DFT results

Compound & Symmetry & System & Functional & Remark & Result & experiment \\
\hline
CuAg$_3$ & No. 187 & - & EAM (force field) & without LO-TO splitting & top zone-centre optical mode 203 1/cm & - \\
HgCdMg$_4$Se$_6$ & No. 1 & - & r2SCAN meta-GGA & - & average volume per atom 27.1 Å^3/atom & - \\
MoRbTeO$_6$ & No. 149 & - & DFT-LDA & - & average DOS within approximately ±0.2 eV of the Fermi level 0.218 states/eV per atom & - \\
Zn$_2$HgS$_2$Se (11$\bar{2}$0) surface & No. 160 & 3.9 Å film & HISS & - & conduction band minimum below the vacuum level 3.29 eV & - \\
Zn2SnGeS6 & R3 & - & HSE06+D3 & - & average volume per atom 20.3 Å^3/atom & - \\
TiSi2-type Al$_2$Ru & - & - & HISS & - & calculated largest spacing between adjacent energy levels near the Fermi level 0.766 eV; calculated highest occupied to lowest unoccupied eigenvalue gap 0.766 eV & band gap = 0.3 eV (polycrystal, 95% dense, Arrhenius fit of resistivity above 500 K) \\
Ti$_6$Ba$_2$O$_{13}$ & No. 12 & Rb on the Ba site (RbBa), 1 in 4 & r2SCAN+D3(BJ)-ATM & - & average DOS within approximately ±0.4 eV of the Fermi level 0.314 states/eV per atom & - \\
Sn$_5$AlMn$_6$Zr & No. 187 & neutral Al on the Sn site (AlSn) (site 3 of 4), 39-atom cell, from the pure elements & WC & doubtful: it includes the strain energy of another functional's geometry & ΔE$_f$ -0.33 eV & - \\
rubidium triiodide (001) surface & No. 62 & 14.7 Å film & r2SCAN meta-GGA & - & ionization potential (IP) 6.33 eV & - \\
tetragonal STO & - & Ag on the Ti site (AgTi), 1 in 8 & r2SCAN meta-GGA & doubtful & total spin magnetic moment of the cell 0.111 Bohr magnetons; maximum atom-resolved spin moment 0.044 Bohr magnetons & - \\
ordered Cd$_{0.8}$Hg$_{0.2}$S$_{0.8}$Se$_{0.2}$ & No. 1 & Bi on the S site (BiS) (site 4 of 4), 1 in 12 & DFT (PBEsol) & doubtful & total spin magnetic moment of the cell 0.178 Bohr magnetons; maximum atom-resolved spin moment 0.035 Bohr magnetons & - \\
Co$_3$FeY$_2$Si$_4$ & No. 115 & neutral Si vacancy (VSi) (next to 2 Co, 2 Fe and 1 Si), 40-atom cell, from the pure elements & r2SCAN+rVV10 & doubtful & ΔE$_f$ 3.36 eV & - \\
RuMoV (100) surface & No. 129 & 6.0 Å film & HSE06 hybrid DFT & - & electron work function 3.80 eV & - \\
ZrTiAs & - & (100) film, about 8 Å thick & DFT (PBEsol) & - & a-axis lattice constant 3.742 Å; length of lattice vector b 14.74 Å; average distance from each atom to its closest neighbor 2.682 Å; distance between the outermost atomic planes 5.852 Å & - \\
WTi$_2$CaO$_8$ (100) surface & No. 12 & 10.5 Å film & DFT-LDA & - & conduction band minimum below the vacuum level 5.35 eV & - \\
NbSrO$_3$ (001) surface & No. 62 & 11.3 Å film & r2SCAN meta-GGA & - & average distance from each atom to its closest neighbor 2.088 Å; vertical distance between the film's topmost and bottommost nuclei 10.48 Å; shortest interatomic distance d$_{min}$ 1.840 Å & - \\